Formula, Symmetry, experimental value, Functional, Remark, Bulk modulus K [GPa]
CoNi2Sn4 intermetallic, No. 12, -, SevenNet-0 (machine-learned potential), -, 107
Rh3Pt12Cu intermetallic, No. 123, -, r²SCAN, -, 267
Sr2Cu, I4/mcm, -, PET-OMat-S (machine-learned potential), -, 20
FeSi, Pm-3m, "bulk modulus = 225 GPa (powder, experimental equation of state to 67 GPa)", PBEsol, -, 258
RuCo2PtAl4 intermetallic, No. 166, -, PBEsol, -, 202
NiCu2Sn4, R-3m, -, PET-OMat-S (machine-learned potential), -, 79
Rb2GeClBr3, No. 71, -, vdW-DF2, -, 18
Co2CuAl3 intermetallic, No. 123, -, MACE-MPA-0 (machine-learned potential), -, 167
zirconium carbide (Zr5C4), No. 166, -, PBEsol, -, 177
NbTa2Ti3GeSi2, No. 38, -, PBEsol, -, 184
Fe2Al intermetallic, No. 164, -, MEAM (force field), -, 135
ordered Mg0.75Hg0.25Te0.5Se0.5, No. 35, -, PBEsol, -, 41
HfTi2Fe3Ir2RhGa3, Cm, -, MACE-MPA-0 (machine-learned potential), -, 187
Mn2CoPtNi8 intermetallic, No. 10, -, PBEsol, -, 208
Mn2Fe2Co intermetallic, No. 69, -, r²SCAN, doubtful: it relaxed to a cell whose proportions differ from the given one's by over 8%, 140
NiCu4, I4/mmm, -, PET-OMat-S (machine-learned potential), -, 155